Compound  Symmetry  System  experiment  Method  Computed min. direct gap [eV]
CdZnSe2  P-4m2  -  CdZnSe2 (alloy, F-43m): band gap = 2.1 eV (experimental value quoted from Adachi's 2009 compilation)  rev-vdW-DF2  0.562
trigonal InGa<sub>2</sub>P<sub>2</sub>As  #156  at a pressure of 6 GPa  -  WC  0.471